AgRb4Br3 (Cmmm); r2SCAN + spin-orbit coupling; valence-band spin splitting Δv: 0.00 meV; VB spin-splitting coefficient α: 0.00 eV Å; energy separation of the spin-split conduction bands: 0.00 meV; conduction band spin splitting parameter αc: 0.00 eV Å
RhFeBa2O6 (Fm-3m); r2SCAN+U; Vzz(Ba): 0.00 ×10²¹ V/m²; Vzz(Fe): 0.00 ×10²¹ V/m²; Vzz(Rh): 0.00 ×10²¹ V/m²; Vzz(O): 10.5 ×10²¹ V/m²; quadrupole asymmetry parameter for oxygen: 0.00; unsigned quadrupole coupling constant (QCC) of O: 6.47 MHz
VPbNaO5 (C2/c); r²SCAN; per-atom electron population of the occupied O(2p) states: 4.9; occupied O 2p band centre relative to the VBM: -1.79 eV
Mo3RbTe3 (P63/m); r2SCAN+rVV10; cell volume per atom: 27.6 Å3/atom
Au8AgGe2 (C2/m); r²SCAN; absorptive part of the interband relative permittivity at 0.5 eV: 117; absorptive part of the interband relative permittivity at 0.75 eV: 77; absorptive part of the interband relative permittivity at 1 eV: 56; absorptive part of the interband relative permittivity at 1.25 eV: 37; absorptive part of the interband relative permittivity at 1.5 eV: 29; absorptive part of the interband relative permittivity at 2 eV: 15
Pt9Zr2Mg (P4/mmm); r²SCAN; volume-normalised absorption cross-section of a small spherical particle in water over 400–700 nm: 7.8 μm²/μm³; volume-normalised absorption cross-section of a small spherical particle in water over 700–1350 nm: 2.8 μm²/μm³
PuNaO2 (C2/c); r²SCAN; saturation magnetization: 0.98 T
V3SrO7 (Pmmn); r2SCAN+U; Néel temperature: 12 K; magnetic ordering temperature in the mean-field approximation: 46 K; Weiss constant θ: 6.8 K; spin-wave bandwidth: 45 meV; maximum magnon velocity v_max: 4.9 km s⁻¹; vs lab value: V3SrO7 (Pnma): Néel temperature = 35 K